Simulation summary

indium gallium aluminum antimonide InGaAlSb3 (space group Imm2), (010)-oriented surface, 4.4 Å thick layer by DFT (LDA) => electron affinity 4.0 eV
MoSTe, atomically thin sheet by PBE0@PBE (remark: doubtful) => electron affinity 4.2 eV
zinc-blende SiGe (space group F-43m), (110) surface, 9.8 Å film, hydrogen-capped by DFT-PBEsol => electron affinity 3.5 eV
BPC2(110) surface (space group P2221), 11.4 Å thick layer by vdW-DF-cx => electron affinity 4.7 eV
cadmium zinc oxide CdZnO2 (space group Cm), (010)-oriented surface, 5.1 Å thick layer by DFT (LDA) => electron affinity 5.0 eV
AlGaBAs3(11-20) surface (space group P3m1), 5.8 Å thick layer by HSE06@PBE => electron affinity 4.0 eV
Cd2SbPO6, atomically thin sheet by DFT (LDA) (remark: doubtful) => electron affinity 6.1 eV
α-sodium disulfide(10-10) surface, 11.0 Å thick layer by DFT-PBE => electron affinity 3.4 eV
HfSiO4 (space group Cmmm), (010) surface, 6.5 Å film by HSE06@PBE => electron affinity 4.6 eV
tin germanide SnGe (space group Imm2), (010)-oriented surface, H-terminated 13.1 Å slab by DFT-PBE => electron affinity 4.3 eV
ε-InSe (space group P-6m2), sheet, 3 layers by PBE+D3(BJ) => electron affinity 4.7 eV; vs expt.: InSe (layered, R3m): electron affinity = 4.45 eV (few layers)
tin zinc sulfide SnZnS2, atomically thin sheet by WC (remark: doubtful) => electron affinity 4.4 eV
Ca4P2O(100) surface (space group I4/mmm), 4.5 Å thick layer by r2SCAN+rVV10 => electron affinity 1.9 eV
tetragonal silver indium sulfide(110) surface, 4.1 Å thick layer by DFT-PBEsol => electron affinity 4.1 eV
antimony telluride (space group Pnma), atomically thin sheet, thickness of 2 layers by DFT (LDA) => electron affinity 4.4 eV
K2BrI(110) surface (space group P4/mmm), 5.9 Å thick layer by WC => electron affinity 1.2 eV
Si5C(100) surface (space group I-4m2), H-terminated 5.4 Å slab by DFT-PBEsol => electron affinity 3.9 eV
gallium antimonide(110) surface, 17.6 Å thick layer by PW91 => electron affinity 4.0 eV; vs expt.: electron affinity = 4.06 eV (single crystal, (110) face, photoelectric threshold minus gap)
SnPt2S2Te2Se2, sheet by DFT-r2SCAN => electron affinity 4.3 eV
Ga2InP2As(100) surface (space group Imm2), 8.1 Å thick layer by HSE06@PBE => electron affinity 3.6 eV
Ge2SSe (space group Pmc21), sheet, 1 layer by rev-vdW-DF2 => electron affinity 3.5 eV
indium gallium sulfide InGaS2 (space group P-3m1), atomically thin sheet, thickness of 3 layers by PBE+D3(BJ) (remark: doubtful) => electron affinity 4.6 eV
AgAlCl4 (space group C2/m), sheet, 1 layer by PBE+D3 => electron affinity 2.9 eV
magnesium zinc oxide Mg3Zn2O5 (space group C2/m), (100)-oriented surface, 4.3 Å thick layer by DFT-PBEsol => electron affinity 4.1 eV
GaAl2P3 (space group Imm2), (010) surface, 5.8 Å film by HSE06@PBE => electron affinity 4.8 eV
MoWS3Te (space group Pm), atomically thin sheet, 1L by DFT (LDA) (remark: doubtful) => electron affinity 4.6 eV
wurtzite gallium phosphide(10-10) surface (space group P63mc), 10.1 Å thick layer by HSE06@PBE => electron affinity 3.5 eV; vs expt.: GaP (F-43m): electron affinity = 4 eV (300 K)
Sb4S5Se (space group Cm), atomically thin sheet, 1L by PBE+D3(BJ) (remark: doubtful) => electron affinity 4.9 eV
WZ aluminum arsenide(10-10) surface, 13.8 Å thick layer by PBE+D3(BJ) => electron affinity 3.7 eV; vs expt.: AlAs (F-43m): electron affinity = 3.5 eV (approximate value)
SnSi2Ge3 (space group P3m1), (11-20) surface, 8.1 Å film, hydrogen-capped by DFT-PBE => electron affinity 3.2 eV
Al2PAs (space group P3m1), (11-20) surface, 3.9 Å film by HSE06@PBE => electron affinity 3.4 eV
gallium aluminum arsenide GaAl2As3 (space group Imm2), (010)-oriented surface, 18.1 Å thick layer by PBE+D4 => electron affinity 4.0 eV